Computed values

Calculations on scheelite-type BiNaO8W2 [I-4] with HSE (remark: without LO-TO splitting) yield a top optical phonon of 942 cm⁻¹. Experiment gives BiNaO8W2 (alloy, I41/a) a highest zone-centre phonon of 910 cm⁻¹ (Raman).
Calculations on CdNi4Sc [F-43m] (uniaxial strain ∥ [001]: +1%) with HSE yield a volume of 13.3 Å³ per atom.
With PET-OMat-S (machine-learned potential), we obtain for MoNiSi2 [P4/nmm] a lowest optical phonon at the zone centre (negative if imaginary) of 135.5 cm⁻¹.
With DFT-LDA, we obtain for BeNaSb [P-6m2] (remark: without LO-TO splitting) a top optical phonon of 542 cm⁻¹.